Computed values

* BiAgCs2Cl6 double perovskite: DFT (PBEsol) mean electronic relative permittivity 4.462, long-wavelength refractive index (mean over directions) 2.112, birefringence (extraordinary less ordinary index) 0.000
* wurtz-kesterite ZnLi2GeSe4: r2SCAN meta-GGA mean electronic relative permittivity 5.359, long-wavelength refractive index (mean over directions) 2.315
* NbScO4 (F-43m): AM05 mean electronic relative permittivity 2.570, long-wavelength refractive index (mean over directions) 1.603, birefringence (extraordinary less ordinary index) 0.000
* Zn2P2O7 (C2/c): r2SCAN+D3(BJ) mean electronic relative permittivity 2.950, long-wavelength refractive index (mean over directions) 1.718
* ZrBaO3 (I4/mcm): AM05 mean electronic relative permittivity 4.909, long-wavelength refractive index (mean over directions) 2.216, birefringence (extraordinary less ordinary index) 0.002 [measured: ZrBaO3 (Pm-3m): electronic permittivity 4]
* Ag2SrSe2 (I4/mmm): DFT (PBEsol) (remark: doubtful) mean electronic relative permittivity 11.11, long-wavelength refractive index (mean over directions) 3.332
* RhGaF6 (R-3), using the InRhF6 cell parameters: DFT (PBEsol) (remark: doubtful) mean electronic relative permittivity 3.536, long-wavelength refractive index (mean over directions) 1.881
* Cu2BaGeS4 (P3121): DFT (PBEsol) (remark: doubtful) mean electronic relative permittivity 8.422, long-wavelength refractive index (mean over directions) 2.902
* Al2Ag2S3Te (C2): DFT (PBEsol) mean electronic relative permittivity 6.972, long-wavelength refractive index (mean over directions) 2.640
* CaPbF6 (R-3): PBEsol+D3(BJ) mean electronic relative permittivity 2.952, long-wavelength refractive index (mean over directions) 1.718, birefringence (extraordinary less ordinary index) 0.106
* BaCa3O4 (Pm-3m): DFT (PBEsol) mean electronic relative permittivity 4.016, long-wavelength refractive index (mean over directions) 2.004, birefringence (extraordinary less ordinary index) 0.000
* InYSe2 (R-3m): DFT (PBEsol) (remark: doubtful) mean electronic relative permittivity 10.11, mean lattice thermal conductivity at 300 K 1.384 W/(m K), lattice thermal conductivity across the c axis at 300 K 1.548 W/(m K), lattice thermal conductivity along the c axis at 300 K 1.056 W/(m K), mean lattice thermal conductivity at 300 K with a single isotope of each element 1.389 W/(m K), long-wavelength refractive index (mean over directions) 3.180
* TlCaSbBr3Cl3 (P1): r2SCAN meta-GGA mean electronic relative permittivity 3.631, long-wavelength refractive index (mean over directions) 1.905
* SnC (R3m): DFT (PBEsol) (remark: doubtful) mean electronic relative permittivity 10.14, long-wavelength refractive index (mean over directions) 3.185
* TiBaP2S8 (P-3), (0001) plane strained biaxially by +4.5%: r2SCAN+D3(BJ)-ATM (remark: doubtful) mean electronic relative permittivity 8.629, long-wavelength refractive index (mean over directions) 2.938
* TaSbO5 (P4/n): r2SCAN meta-GGA mean electronic relative permittivity 4.343, long-wavelength refractive index (mean over directions) 2.084, birefringence (extraordinary less ordinary index) 0.019
* Cu2AlBSe4 (I-4): AK13 mean electronic relative permittivity 7.175, long-wavelength refractive index (mean over directions) 2.679
* Cs2AsBr5 (I4mm): r2SCAN meta-GGA mean electronic relative permittivity 3.182, long-wavelength refractive index (mean over directions) 1.784, birefringence (extraordinary less ordinary index) -0.171
* B3 BeTe: r2SCAN+D3(BJ) mean electronic relative permittivity 6.917, long-wavelength refractive index (mean over directions) 2.630, birefringence (extraordinary less ordinary index) 0.000 [measured: electronic permittivity 6.9, refractive index 2.65 (at 589 nm)]
* ZrGeO4 (I41/amd): DFT (PBEsol) mean electronic relative permittivity 4.541, long-wavelength refractive index (mean over directions) 2.131, birefringence (extraordinary less ordinary index) 0.112
* CdMgAsO4F (C2/c): r2SCAN+D3(BJ)-ATM mean electronic relative permittivity 3.167, long-wavelength refractive index (mean over directions) 1.780
* ZnHgMgSe3 (Cm): DFT (PBEsol) (remark: doubtful) mean electronic relative permittivity 7.775, mean lattice thermal conductivity at 300 K 2.117 W/(m K), mean lattice thermal conductivity at 300 K with a single isotope of each element 2.139 W/(m K), long-wavelength refractive index (mean over directions) 2.788
* Ba3Sr3As2PBr3 (Cm): GAM mean electronic relative permittivity 5.751, long-wavelength refractive index (mean over directions) 2.398
* Cd3AsClI2 (Pm): DFT (PBEsol) (remark: doubtful) mean electronic relative permittivity 5.836, long-wavelength refractive index (mean over directions) 2.416